Simulation summary

zinc blende GaSb, (001) in-plane biaxial strain of +4.5% by MACE-MPA-0 (machine-learned potential) (remark: without LO-TO splitting) -> maximum zone-center phonon frequency (no LO-TO splitting) 189 cm⁻¹; vs experimental value: GaSb (F-43m): highest zone-centre phonon = 226 cm⁻¹ (by Raman scattering, on a bulk sample)
orthorhombic PbSnO2S (Amm2, No. 38) by SevenNet-l3i5 (machine-learned potential) (remark: without LO-TO splitting) -> maximum zone-center phonon frequency (no LO-TO splitting) 542 cm⁻¹
SnSiC2 (R3m), on the lattice of PbSiC2 by PET-OMat-S (machine-learned potential) (remark: without LO-TO splitting) -> maximum zone-center phonon frequency (no LO-TO splitting) 699 cm⁻¹
rhombohedral ordered AlAs0.5Sb0.5 (R3m, No. 160), (11-20) in-plane biaxial strain of +1% by PET-OMAD-S (machine-learned potential) (remark: without LO-TO splitting) -> maximum zone-center phonon frequency (no LO-TO splitting) 342 cm⁻¹
Ti2WPdSi4 (Pm) by MACE-MPA-0 (machine-learned potential) (remark: doubtful: it relaxed to a cell whose proportions differ from the given one's by over 8%; without LO-TO splitting) -> maximum zone-center phonon frequency (no LO-TO splitting) 401 cm⁻¹
TiSiO4 (F-43m), at 5 GPa by r²SCAN (remark: without LO-TO splitting) -> maximum zone-center phonon frequency (no LO-TO splitting) 1156 cm⁻¹
orthorhombic PTaO4 (Cmcm, No. 63) by SevenNet-0 (machine-learned potential) (remark: without LO-TO splitting) -> maximum zone-center phonon frequency (no LO-TO splitting) 972 cm⁻¹
trigonal ZrTa (P-3m1, No. 164) by PET-OMAD-S (machine-learned potential) (remark: without LO-TO splitting) -> maximum zone-center phonon frequency (no LO-TO splitting) 174 cm⁻¹
CoZrSi2 (Pmn21) by MACE-MPA-0 (machine-learned potential) (remark: without LO-TO splitting) -> maximum zone-center phonon frequency (no LO-TO splitting) 369 cm⁻¹
trigonal Ga4Te2SeS (P3m1, No. 156) by MACE-MPA-0+D3(BJ) (machine-learned potential) (remark: without LO-TO splitting) -> maximum zone-center phonon frequency (no LO-TO splitting) 278 cm⁻¹
MgSi (Cmcm) by r²SCAN (remark: without LO-TO splitting) -> maximum zone-center phonon frequency (no LO-TO splitting) 416 cm⁻¹
trigonal Sn3Bi2 (P-3m1, No. 164) by GGA-PBE (remark: without LO-TO splitting) -> maximum zone-center phonon frequency (no LO-TO splitting) 102 cm⁻¹
rhombohedral MgPbSSe (R3m, No. 160) by GGA-PBE (remark: without LO-TO splitting) -> maximum zone-center phonon frequency (no LO-TO splitting) 223 cm⁻¹
wurtzite ZnO (P6_3mc, No. 186), +1.5% uniaxial strain parallel to [11-20] by PET-OMat-S+D3(BJ) (machine-learned potential) (remark: without LO-TO splitting) -> maximum zone-center phonon frequency (no LO-TO splitting) 526 cm⁻¹; vs experimental value: ZnO (P63mc): highest zone-centre phonon = 552 cm⁻¹ (the silent B1 mode, at 10 K, by inelastic neutron scattering, on a single crystal)
zinc-blende InAs (F-43m) by revPBE+D3(BJ) (remark: without LO-TO splitting) -> maximum zone-center phonon frequency (no LO-TO splitting) 216 cm⁻¹; vs experimental value: highest zone-centre phonon = 217 cm⁻¹ (at room temperature, by Raman scattering)
tetragonal Sr2HfZrO6 (I4/m, No. 87) by MACE-MPA-0 (machine-learned potential) (remark: without LO-TO splitting) -> maximum zone-center phonon frequency (no LO-TO splitting) 775 cm⁻¹